DFT results

Compound; Symmetry; System; experiment; Method; Remark; Result
L12 PtFe3; Pm-3m; -; Fe0.75Pt0.25 (alloy, Fm-3m): saturation moment per atom = 2.27 μB (experiment); PBEsol; -; net moment 1.98 μB/atom
monoclinic MoTi4W3Si8; Pm; -; -; r2SCAN; -; energy of formation -0.39 eV/atom
monoclinic GeSi3; Cm; ε_biax = -3% in the (001) plane; -; Tersoff (force field); -; "energy relative to the unstrained cell 25.08 meV/atom; mean in-plane stress, positive in tension -6.673 GPa"
monoclinic Ir3PtGeSi3; Pm; +1.6% uniaxial strain parallel to [010]; -; MACE-MPA-0 (machine-learned potential); -; "energy relative to the unstrained cell 1.540 meV/atom; uniaxial stress, positive in tension 2.070 GPa"
fluorite-type SrCl2; Fm-3m; started as fluorite; formation enthalpy = -828 kJ/mol (standard enthalpy, from Born-Haber cycle data); PBE; doubtful: it includes the strain energy of another functional's geometry; energy of formation -2.54 eV/atom
In3GaN4; Pm; -; -; CHGNet 0.3.0 (machine-learned potential); -; lowest optical phonon at the zone centre (negative if imaginary) 71.91 cm⁻¹
monoclinic Al5In3P8; Cm; -; -; PBEsol; doubtful; mean electron mass 0.34 m_e
rhombohedral CrIn6O12; R-3; -; -; PET-OMAD-S (machine-learned potential); without LO-TO splitting; top optical phonon 677 cm-1
Ag; Fm-3m; -; shear modulus = 30.3 GPa (fcc), Young's modulus = 82.7 GPa (293 K, isotropic aggregate), C11 = 124 GPa (single crystal, 300 K), C12 = 92 GPa (fcc), C44 = 44 GPa (fcc, single crystal), Poisson's ratio = 0.38 (bulk); GFN1-xTB (tight binding); -; "shear modulus (Hill average) 21.58 GPa; Young's modulus (Hill average) 60.84 GPa; elastic constant C11 130.2 GPa; elastic constant C12 103.3 GPa; elastic constant C44 29.67 GPa; Poisson's ratio (Hill average) 0.410"
orthorhombic GaAg; Cmmm; lattice parameters set to AgAl values; -; PBEsol; -; "density of states within about 0.2 eV of the Fermi level 0.272 states/eV per atom; mean Fermi velocity 11.52 10⁵ m/s"
α-AlF3; R-3c; -; band gap = 11.0 eV (approximate value); GLLB-SC; -; calculated smallest direct gap 13.71 eV
CuAu-I AlGaAs2; -; -; -; PBE; -; "shear modulus (Hill average) 40.24 GPa; Young's modulus (Hill average) 99.89 GPa; Poisson's ratio (Hill average) 0.241; Vickers hardness (empirical estimate) 6.077 GPa; longitudinal speed of sound in a polycrystal 5.220 km/s"
rhombohedral InScN2; R-3m; -; -; PBEsol; -; mean electron mass 0.69 m_e
cubic NbFeCaSrO6; F-43m; -; -; PBE; not the ground state; "lattice constant a 7.964 Å; density 4.898 g/cm³; mean distance to the nearest neighbour 2.149 Å"
tetragonal Zn5Se4Te; I-4m2; -; -; optB88-vdW; -; calculated smallest direct gap 0.774 eV
WMoTe4; -; isolated sheet, biaxial in-plane strain ε = -1.5%; -; HSE06@PBE; -; ionization energy 4.84 eV
tetragonal SnHfTe4; P4/mmm; at a pressure of 1 GPa; -; PBE; -; volume 31.3 Å³/atom
MoReSe4; -; isolated sheet; -; LDA; -; density of states within about 0.2 eV of the Fermi level 0.429 states/eV per atom
monoclinic Zr5C2N3; C2/m; -; -; PET-OMat-S (machine-learned potential); -; "shear modulus (Hill average) 152.5 GPa; Young's modulus (Hill average) 375.3 GPa; Poisson's ratio (Hill average) 0.231; longitudinal speed of sound in a polycrystal 7.926 km/s; transverse speed of sound in a polycrystal 4.690 km/s; elastic Debye temperature 666.3 K"
hexagonal BiCd3SbAs2; P-6m2; -; -; PBEsol; -; density of states within about 0.2 eV of the Fermi level 0.232 states/eV per atom
orthorhombic SnGeSe2; Pmn21; -; -; rev-vdW-DF2; -; "density 5.721 g/cm³; mean distance to the nearest neighbour 2.688 Å; lattice constant a 4.031 Å; lattice constant b 11.28 Å; lattice constant c 4.458 Å; mean distance from the Se site to its 3 nearest neighbours 2.710 Å"
CuAu-ordered GaAlN2; P-4m2; -; -; PBEsol; -; hole mass (harmonic mean over directions) 0.512 m_e
Cu6PbO5; I4mm; -; -; MACE-MPA-0 (machine-learned potential); -; energy of formation -0.43 eV/atom
monoclinic Ni3PtGeSi3; Pm; -; -; PBE; doubtful: it includes the strain energy of another functional's geometry; energy of formation -0.48 eV/atom
TiO2(B); C2/m; -; TiO2 (anatase, I41/amd): smallest direct gap = 3.98 eV (experiment quoted from earlier work); HSE06; -; calculated smallest direct gap 4.403 eV
KNiP3O9; R3; +1.5% biaxial strain in the (11-20) plane; -; PBE; -; "largest spin moment on one atom 1.658 μB; energy relative to the unstrained cell 1.246 meV/atom; mean in-plane stress, positive in tension 1.164 GPa"
tetragonal aluminum niobate; P-4m2; -; -; LDA; doubtful; mean electron mass 0.68 m_e
YAP (yttrium orthoaluminate); -; [001] axis strained by +2%, remaining dimensions unchanged; -; PBEsol; -; calculated smallest direct gap 5.525 eV
Na2VAlO4; C2/m; spins alternating (010) planes; -; r2SCAN; -; largest spin moment on one atom 1.534 μB
trigonal Nb3ReS4Se4; P3m1; -; -; GFN1-xTB (tight binding); -; calculated band gap 0.00 eV
tetragonal Pb3Sn2Se4Te; I4mm; -; -; PET-MAD-S 1.6 (machine-learned potential); -; lowest optical phonon at the zone centre (negative if imaginary) -64.93 cm⁻¹
tetragonal In5PAs4; I-4; [100] axis strained by -3%, remaining dimensions unchanged; -; PBE; -; calculated band gap 0.00 eV